Calculated properties

According to SOGGA, SnGe3C2 in No. 156 (under 5 GPa) has a calculated energy band gap of 0.00 eV.
According to optB88-vdW, K2BrI in No. 166 has a V/N of 39.5 Å³/atom.
According to HSE06 hybrid DFT, SrNi3 in No. 166 has a calculated energy band gap of 0.00 eV.
According to MS-B86bl, BaCrF6 in No. 148 has an average DOS within approximately ±0.2 eV of the Fermi level of 1.004 states/eV per atom, a near-EF spin polarization of 100 % and a maximum local spin moment of 1.961 μ_B.
At the DFT-LDA level, AgCd2AlTe4 in No. 121 shows a minimum optical phonon frequency ω_min at the Γ point (imaginary modes negative) of 29.34 cm-1.
At the r2SCAN+D3(BJ)-ATM level, LuSbO2 in No. 12 shows a V/N of 16.6 Å³/atom.
At the TM level, LaCuP in No. 194 (lattice parameters set to LaRhP values) (remark: doubtful: the average over energy may be far from the value at the Fermi level itself, and can even change the other way) shows an average DOS within approximately ±0.2 eV of the Fermi level of 0.824 states/eV per atom.
At the PBEsol+DMFT level, Ti4Pt in No. 166 shows a largest screened d-shell local moment in the paramagnetic phase of 0.259 μ_B, a largest unscreened (instantaneous) d-shell local moment of 1.688 μ_B and a quasiparticle mass enhancement 1/Z of 1.244.
At the DFT-LDA level, Ru2PtNi in No. 65 shows an average DOS within approximately ±0.2 eV of the Fermi level of 1.448 states/eV per atom and a mean Fermi velocity ⟨vF⟩ of 3.644 10⁵ m/s.
At the r2SCAN meta-GGA level, Sc2SbAs in No. 166 shows an elastic constant C13 of 56.60 GPa, an elastic constant C33 of 130.7 GPa, an elastic constant C44 of 62.85 GPa, a Poisson's ratio (Voigt–Reuss–Hill average) of 0.247, an isotropic aggregate VP of 5.280 km s⁻¹ and a transverse wave speed cT in a polycrystalline solid of 3.059 km s⁻¹.
At the GGA-PBEsol level, AlAsO4 in No. 227 shows a bulk elastic modulus of 206 GPa. As measured, AlAsO4 (low-quartz type, P3121) has a bulk modulus of 36 GPa (single crystal, single-crystal X-ray diffraction in diamond-anvil cell).
At the GGA-PBEsol level, Pb2Si3C4Ge in I-4m2 shows a minimum optical phonon frequency ω_min at the Γ point (imaginary modes negative) of 65.59 cm-1.
According to HSE06 hybrid DFT, ZrW2Si2 in No. 127 (lattice parameters set to ZrTa2Si2 values) has a calculated energy band gap of 0.00 eV.
According to HSE06+D3, Hf2ZrSSe5 in No. 8 (biaxial ε∥ = +1%, (001) plane) has a minimum optical phonon frequency ω_min at the Γ point (imaginary modes negative) of 56.29 cm-1.
According to GGA-PBEsol, Ti2TaMoSi4 in No. 25 has a V/N of 14.8 Å³/atom.
At the GGA-PBEsol level, RhNiCu in P4mm shows a minimum optical phonon frequency ω_min at the Γ point (imaginary modes negative) of 88.84 cm-1.
According to PET-OMAD-S (machine-learned potential), La2B3C in No. 44 has a bulk elastic modulus of 146 GPa.
At the N12 level, CdZn2HgSeTe3 in No. 8 shows a formation energy from the elements of -0.35 eV/atom.
At the DFT-LDA level, Sc2VZn in No. 123 (remark: not the ground state; doubtful) shows an average DOS within approximately ±0.2 eV of the Fermi level of 1.284 states/eV per atom and a mean Fermi velocity ⟨vF⟩ of 2.153 10⁵ m/s.
According to HSE06 hybrid DFT, Pb2TiNbO6 in P4/mmm (+2% biaxial strain in the (001) plane) has a minimum optical phonon frequency ω_min at the Γ point (imaginary modes negative) of -63.64 cm-1.
At the r2SCAN meta-GGA level, NbNiGe in No. 139 shows a ρ × λ parallel to the c axis of 11.38 10⁻¹⁶ Ω m² and an energy per atom referenced to the P4/nmm structure of 3.56 meV per atom.
According to MACE-MPA-0+D3(BJ) (machine-learned potential), CaAgSeCl in R-3m has a minimum optical phonon frequency ω_min at the Γ point (imaginary modes negative) of 46.04 cm-1.
At the r2SCAN meta-GGA level, CdHgZn6Te8 in No. 156 shows a formation energy from the elements of -0.50 eV/atom.
According to HSE06 hybrid DFT, Au2CoSnS4 in I-42m has a formation energy from the elements of 0.00 eV/atom.